Simulation summary

half-Heusler NbRuSb [F-43m] was studied in LDA (remark: without LO-TO splitting), where its top optical phonon equals 240 cm⁻¹.
Within MACE-MPA-0 (machine-learned potential), PbSnSeTe [P4/mmm] (biaxial ε_∥ = +1.5%, (001) plane) is found to have a volume of 32.7 Å³ per atom.
InGaPAs [P-4m2] (-3.6% biaxial strain in the (110) plane) was studied in PBE, where its volume equals 24.0 Å³ per atom.
Within PBEsol, ZrTa4C5 [R-3m] (biaxial ε_∥ = +1.5%, (0001) plane) is found to have a strain normal to the (0001) plane of -1.067 %.
MnRuGa2 [P4/mmm] was studied in PBEsol, where its lattice constant a equals 2.988 Å, its lattice constant c equals 5.907 Å, its density equals 9.302 g/cm³ and its mean distance to the nearest neighbour equals 2.569 Å.
Within PBEsol, TaHf4C2N3 [R-3m] ((0001) in-plane biaxial strain of +2.4%, no out-of-plane cell relaxation) is found to have a density of states within about 0.2 eV of the Fermi level of 0.290 states/eV per atom and a mean in-plane stress, positive in tension of 14.57 GPa.
NaAg4I5 [C2/m] was studied in PBE, where its energy of formation equals -0.49 eV per atom.
CSi3 [P3m1] (biaxial ε_∥ = -1%, (0001) plane) was studied in PBEsol, where its density of states within about 0.2 eV of the Fermi level equals 0.220 states/eV per atom, its energy relative to the unstrained cell equals 1.921 meV/atom and its mean in-plane stress, positive in tension equals -1.259 GPa.
ilmenite CoMnO3 was studied in LDA, where its density of states within about 0.2 eV of the Fermi level equals 0.601 states/eV per atom and its largest spin moment on one atom equals 2.251 μB.
SbBN2 [R3] (with the lattice vectors of AlBN2) was studied in PBE+D3(BJ), where its calculated band gap equals 1.25 eV.
Within r2SCAN+D3(BJ), Ga8Se5S3 [Cm] (-1.2% biaxial strain in the (100) plane) is found to have a volume of 23.0 Å³ per atom.
MoCu [P4/mmm] was studied in PBE, where its volume equals 13.9 Å³ per atom.
Within LDA, Ru3Ni2Ge2Si3 [Cmmm] is found to have a density of states within about 0.2 eV of the Fermi level of 0.323 states/eV per atom.
Hg3SSeTe [P3m1] was studied in PBE (remark: without LO-TO splitting), where its top optical phonon equals 229 cm⁻¹.
Within PET-MAD-S 1.6 (machine-learned potential), Ba2SrPbO [P4/mmm] (biaxial ε_∥ = +2.4%, (001) plane) (remark: without LO-TO splitting) is found to have a top optical phonon of 206 cm⁻¹.
Within PBE, ordered Ge0.5Si0.5O2 [F-43m] is found to have a bulk modulus of 127 GPa.
Within r2SCAN, K2Ag2SeTe [P4mm] (remark: without LO-TO splitting) is found to have a top optical phonon of 141 cm⁻¹.
ordered Na2S0.5Se0.5 [P4/mmm] (biaxial ε_∥ = -2%, (001) plane) was studied in PBEsol, where its strain normal to the (001) plane equals 1.295 %.
Within PET-OMat-S (machine-learned potential), SnGeC [Imm2] is found to have an energy of formation of 0.58 eV per atom.
Within PET-OMat-S (machine-learned potential), SiPb [I-4m2] is found to have an energy of formation of 0.57 eV per atom.
HfMo [Pm-3m] was studied in r2SCAN, where its density equals 12.58 g/cm³, its mean distance to the nearest neighbour equals 2.866 Å, its lattice constant a equals 3.309 Å and its mean distance from the Hf site to its 8 nearest neighbours equals 2.866 Å.
Within B3LYP, ordered Al0.5Ga0.5N [R-3m] (with the lattice vectors of ScGaN2) is found to have a calculated smallest direct gap of 3.015 eV.
Within HSE06, HfTiO4 [I-4m2] (-1% uniaxial strain along [001]) is found to have a calculated smallest direct gap of 3.996 eV.
In the lab, CdS (F-43m) shows a band gap of 2.5 eV (cubic, 298 K). Within GW (G₀W₀@LDA), zinc-blende CdS [F-43m] is found to have a calculated smallest direct gap of 2.007 eV.
Within PBEsol, Nb4CP3 [Pmmm] (at 10 GPa) is found to have a density of states within about 0.2 eV of the Fermi level of 0.536 states/eV per atom.
Within MACE-MPA-0 (machine-learned potential), TiCoPtAl [P4mm] is found to have a volume of 13.9 Å³ per atom.
Nb6PtAu [Pm-3] (-2.4% biaxial strain in the (001) plane, other dimensions held) was studied in PBEsol, where its density of states within about 0.2 eV of the Fermi level equals 1.133 states/eV per atom.
ordered Mg0.25Zn0.75O [Pmm2] (biaxial ε_∥ = -1%, (001) plane) was studied in PBEsol (remark: doubtful), where its mean electronic relative permittivity equals 4.478 and its long-wavelength refractive index (mean over directions) equals 2.116.
CoPt2Si6 [Immm] was studied in PBE (remark: without LO-TO splitting), where its top optical phonon equals 382 cm⁻¹.
TaNbO5 [Pmc21] ((001) in-plane biaxial strain of -2.25%, no out-of-plane cell relaxation) was studied in PBEsol (remark: doubtful), where its hole mass (harmonic mean over directions) equals 4.396 m_e.
Within LDA, Pb2ZrNbO6 [P4/mmm] (pressurized to 12 GPa) is found to have a volume of 12.8 Å³ per atom.
Measurements on unstrained TaNO (P21/c) find a smallest direct gap of 2.67 eV (powder, optical). Within PBEsol, baddeleyite-type TaNO (biaxial ε_∥ = -1.5%, (001) plane) is found to have a calculated smallest direct gap of 2.078 eV.